Fr2AgAsBr6 in P4mm
functional: r²SCAN with spin-orbit coupling
Rashba coefficient of the conduction edge in r2SCAN: 0.04 eV Å
valley splitting of the valence edge in r2SCAN: 0.000 meV

NaCrBr3 in Pnma
functional: HSE06+D3
magnetic moment: 0.80 μB/atom

Sc2Ni3Si5 in Ibam, No. 72
functional: r²SCAN
magnetic moment: 0.00 μB/atom

skutterudite rhodium triantimonide
functional: r²SCAN
magnetic moment: 0.00 μB/atom

chromium(II,III) fluoride in C2/m, No. 12
functional: r²SCAN+U
largest atomic moment: 2.91 μB
magnetisation: 0.00 T
lead of parallel spins over the best other order: -59 meV per magnetic atom
observed: Cr2F5 (C2/c): ordered moment = 3.59 μB (for Cr, 2 K, neutron powder diffraction)

Nb5Cu4Si4 in I4/m, No. 87
functional: r²SCAN
magnetic moment: 0.00 μB/atom

K2CoI4 in P-421c, No. 114
functional: r²SCAN
calculated least direct gap: 1.95 eV

Gd4N2Se3 in C2/m
functional: r²SCAN
formation energy: -2.05 eV/atom

BaCo2O4 in C2, No. 5
functional: r²SCAN+U
density: 4.79 g/cm³

YGa2 in P6/mmm, No. 191
functional: PBE
density: 5.99 g/cm³
energy above competing phases: -34 meV/atom
cohesive energy: 3.81 eV/atom
states at Fermi level: 0.41 per eV per atom

KBe2F5 in I-42m
functional: r²SCAN+rVV10
formation energy: -3.38 eV/atom

defect chalcopyrite mercury thiogallate in I-4, No. 82
functional: a fit to the RPA's screening (on r²SCAN's bands)
inverse range of the screening: 1.24 Å⁻¹